Within PBEsol, NbW2Mo2Si10 (space group Fmmm) (-0.8% biaxial strain in the (100) plane) is found to have a volume of 13.4 Å³/atom. TaCrMoC3 (space group P3m1, trigonal) (under biaxial strain of -1% in the (0001) plane) was studied in r²SCAN, where its magnetic moment equals 0.34 μB/atom. hcp Co (pressurized to 6 GPa) was studied in LDA, where its calculated band gap equals 0.00 eV. Measurements on Co (P63/mmc) at ambient pressure find a band gap of 0 eV (a metal, no gap). Within PET-OMat-S (machine-learned potential), ordered Sn0.125Si0.375Ge0.5 (space group P3m1, trigonal) (under biaxial strain of +1% in the (11-20) plane) is found to have an energy relative to the unstrained cell of 2.042 meV/atom and a mean in-plane stress, positive in tension of 1.370 GPa. CoNi3B2 (space group Fmm2) was studied in PBEsol, where its magnetic moment equals 0.11 μB/atom. Within PBE, CdPd6Au (space group P4/mmm) is found to have a density of states within about 0.2 eV of the Fermi level of 1.025 states/eV per atom. TiCrO3 (space group R32, rhombohedral) (under biaxial strain of +2% in the (0001) plane) was studied in PBE (remark: doubtful), where its density of states within about 0.2 eV of the Fermi level equals 0.285 states/eV per atom and its spin polarisation near the Fermi level equals -69.16 %. CsRbCoF4 (space group Pnma, orthorhombic) was studied in r²SCAN, where its calculated gap between filled and empty bands at the mesh's k-points, which can be wider than the band gap (0 if under 0.1 eV) equals 2.51 eV. Cd3Be3S4Se2 (space group P3m1, trigonal) was studied in PET-OMAD-S (machine-learned potential), where its formation energy equals -0.67 eV/atom. Pd3Ni3GeSi2 (space group P-6, hexagonal) (under biaxial strain of +2.4% in the (0001) plane) was studied in PBEsol, where its calculated band gap equals 0.00 eV. TiO2 (space group P6222, hexagonal) (strained +3% in shear between [1-100] and [11-20]) was studied in HSE06, where its calculated band gap equals 5.07 eV. Experimentally, unstrained TiO2 (anatase, I41/amd) has a band gap of 3.2 eV (bulk). Within PBEsol, MgIn2HfO6 (space group P-3m1) (+2.25% uniaxial strain along [11-20]) (remark: without LO-TO splitting) is found to have a highest zone-center phonon of 663 cm-1. Within PBE, Cu is found to have a density of states within about 0.2 eV of the Fermi level of 0.308 states/eV per atom, a mean Fermi velocity of 10.78 10⁵ m/s, a shear modulus (Hill average) of 51.24 GPa, a Young's modulus (Hill average) of 137.1 GPa, an elastic constant C11 of 176.6 GPa and an elastic constant C12 of 123.3 GPa. When it is measured, the shear modulus is 46.4 GPa (polycrystal, 293 K, annealed electrolytic copper), the Young's modulus is 129.8 GPa (isotropic), the C11 is 176.2 GPa (single crystal, extrapolated to 0 K) and the C12 is 121.4 GPa (A1, single crystal, 298 K, adiabatic). Ge5Si7 (space group P3m1, trigonal) was studied in MACE-MPA-0 (machine-learned potential), where its shear modulus (Hill average) equals 47.84 GPa, its Young's modulus (Hill average) equals 119.8 GPa, its elastic constant C11 equals 145.8 GPa, its elastic constant C12 equals 54.64 GPa, its elastic constant C13 equals 36.94 GPa and its elastic constant C33 equals 178.7 GPa. Within GFN1-xTB (tight binding), ordered Ge0.375Si0.625 (space group R3m, rhombohedral) is found to have a volume of 22.8 Å³/atom. BeTe (space group F-43m, cubic) was studied in PBEsol, where its density equals 5.133 g/cm³, its mean distance to the nearest neighbour equals 2.430 Å, its lattice constant a equals 5.612 Å and its mean distance from the Be site to its 4 nearest neighbours equals 2.430 Å. When it is measured, the density is 5.09 g/cm³ (zincblende, calculated density) and a = 5.61 Å (sphalerite).